Calculated properties

Na2BaTa2O7 [I4/mmm] | HSE06 | calculated band-gap energy 3.56 eV
Sr$_2$BN$_2$F [Pnma] | r2SCAN | calculated band-gap energy 3.06 eV
Ti3Cu2O [P4132] | r2SCAN | calculated band-gap energy 0.00 eV
CdKGeAs2 [P-1, no. 2] | DD-r2SCANH with spin-orbit coupling | calculated band-gap energy 1.51 eV
BeTe [F-43m] | r2SCAN | calculated band-gap energy 2.38 eV; vs observed: band gap 2.8 eV (indirect)
LaWN$_3$ [R3c] | G0W0 with spin-orbit coupling | calculated band-gap energy 1.77 eV; vs observed: band gap 1.2 eV (powder)
KBC2NH9 [P21/c] | GW (G₀W₀@r2SCAN) | calculated band-gap energy 6.81 eV
Ag$_4$ZrSe$_4$ [I$\bar{4}$2m] | HSE06 | calculated band-gap energy 1.91 eV
LiCu$_2$PS$_4$ [I$\bar{4}$2m] | HSE06 | calculated band-gap energy 2.86 eV
Co7Zn [P-6m2] | r2SCAN | calculated band-gap energy 0.00 eV
NaCaPO$_4$ [Cmcm] | HSE06 | calculated band-gap energy 6.66 eV
TlNbO$_4$ [P2/c] | HSE06 | calculated band-gap energy 3.56 eV
RaMn$_2$Sb$_2$ [I4/mmm] | HSE06 | calculated band-gap energy 0.96 eV
K$_2$CoPt$_2$S$_4$ [Fmmm] | HSE06 | calculated band-gap energy 1.99 eV
ZnBeTe$_2$ [I$\bar{4}$2d] | HSE06 | calculated band-gap energy 2.78 eV
Co2Mn3O8 [Pmn21] | HSE06 | calculated band-gap energy 2.55 eV
Mg$_4$O$_3$(OH)$_2$ [P$\bar{3}$m1] | HSE06 | calculated band-gap energy 6.23 eV
Ruddlesden–Popper Na$_2$La$_2$Ti$_3$O$_{10}$ | HSE06 | calculated band-gap energy 3.66 eV; vs observed: band gap 3.5 eV (powder)
In2TiO5 [Pnma] | HSE06 | calculated band-gap energy 3.69 eV
BaSnTeO6 [P312] | HSE06 | calculated band-gap energy 4.58 eV
Sr2WO5 [Pnma] | G0W0 with spin-orbit coupling | calculated band-gap energy 4.01 eV; vs observed: Sr2WO5 (Pna21): band gap 4.0 eV (powder, UV-vis diffuse reflectance)
Rb$_2$KAsBr$_6$ [Fm$\bar{3}$m] | r2SCAN | calculated band-gap energy 3.18 eV
LiTaO2 [P63/mmc] | HSE06 | calculated band-gap energy 2.71 eV
2H-MoTe$_2$ [P6$_3$/mmc] | r2SCAN+rVV10 | calculated band-gap energy 0.87 eV; vs observed: band gap 1.0 eV (2H)